[PBE] monoclinic NbBeBO (#8): E_form = -1.28 eV atom⁻¹
[PBE] LiCdMn2Se4 (I-4): E_form = -0.58 eV atom⁻¹
[r²SCAN+rVV10] rhombohedral Rb6Tl8O6Te (#148): E_form = -0.92 eV atom⁻¹
[HSE06] tetragonal strontium dioxide (#139): E_form = -1.90 eV atom⁻¹ [measured: formation enthalpy -633.6 kJ/mol (298 K, Kubaschewski thermochemical tables)]
[r²SCAN] orthorhombic Ag2SrGeS4 (#31): E_form = -0.84 eV atom⁻¹
[r²SCAN+rVV10] orthorhombic KSbS3 (#38): E_form = -0.46 eV atom⁻¹
[PBE] LiHgSBr (Pmma): E_form = -0.85 eV atom⁻¹
[r²SCAN] rhombohedral CaNiO2 (#166): E_form = -2.13 eV atom⁻¹
[HSE06] rhombohedral NiCoF6 (#148): E_form = -2.02 eV atom⁻¹
[r²SCAN+rVV10] orthorhombic Mg3Mn2Cr2Se7 (#71): E_form = -1.05 eV atom⁻¹
[r²SCAN] KScBr4 (I41/a): E_form = -1.92 eV atom⁻¹
[r²SCAN] CsMgCuC4 (I-4m2): E_form = 0.48 eV atom⁻¹